First-principles data

When AlGaS2F2 (#6) is calculated with HSE06+D3, the volume is 19.4 Å³ per atom.

We ran r2SCAN+rVV10 on ScSbSe3 (#160) and found that its volume is 25.5 Å³ per atom.

We ran PET-MAD-S 1.6 (machine-learned potential) on ZrAu2Ga (#225) and found that its volume is 18.2 Å³ per atom.

We ran HSE06 on CaHfIrGa (F-43m) and found that its volume is 17.7 Å³ per atom.

We ran r2SCAN on SnGe3SSe3 (#6) and found that its volume is 24.3 Å³ per atom.

When Ru2PtNiAl4 (P4/mmm) is calculated with PBEsol, the volume is 13.1 Å³ per atom.

We ran MS-B86bl on NbC2 (#194) and found that its volume is 9.2 Å³ per atom.

When Li2IrI5Br (#8) is calculated with rVV10, the volume is 30.5 Å³ per atom.

When Ba2Ag3PdZn4 (#21) is calculated with SevenNet-0 (machine-learned potential) (remark: doubtful: it relaxed to a cell whose proportions differ from the given one's by over 8%), the volume is 23.7 Å³ per atom.

When θ-Al2O3 (C2/m) is calculated with LDA, the volume is 9.1 Å³ per atom. Measurements on Al2O3 (C2/m) find a volume of 9.37 Å³/atom (diffraction).

When SnGeSeTe (#160) is calculated with PET-MAD-S 1.6 (machine-learned potential) (remark: doubtful: it relaxed to a cell whose proportions differ from the given one's by over 8%), the volume is 28.5 Å³ per atom.

We ran PET-MAD-S 1.6 (machine-learned potential) on TiRh2Al (#139) and found that its volume is 14.1 Å³ per atom.